Calculated properties

Formula  Space group  Case  Functional  Remark  Result  experiment
rock-salt HfN  Fm-3m, no. 225  -  DFT-PBEsol  -  density of states within about 0.2 eV of the Fermi level 0.300 states/eV per atom; mean Fermi velocity 11.02 10⁵ m/s; shear modulus (Hill average) 167.0 GPa; Young's modulus (Hill average) 421.0 GPa; elastic constant C11 650.4 GPa; elastic constant C12 114.1 GPa  shear modulus = 174 GPa (rock salt), Young's modulus = 464 GPa (NaCl type), C11 = 679 GPa (295 K, neutron scattering), C12 = 119 GPa (rock salt)
monoclinic Ti2WNbO8  Pm, no. 6  (001)-plane biaxial strain: -1.5%  PET-OMat-S (machine-learned potential)  -  energy relative to the unstrained cell 3.794 meV/atom; mean in-plane stress, positive in tension -3.413 GPa  -
CaCo2CO  Fmmm  -  RPBE  doubtful: it includes the strain energy of another functional's geometry  formation energy -0.34 eV per atom  -
monoclinic Ga2GeSiO7  Cm, no. 8  -  DFT-PBEsol  -  volume 11.0 Å³ per atom  -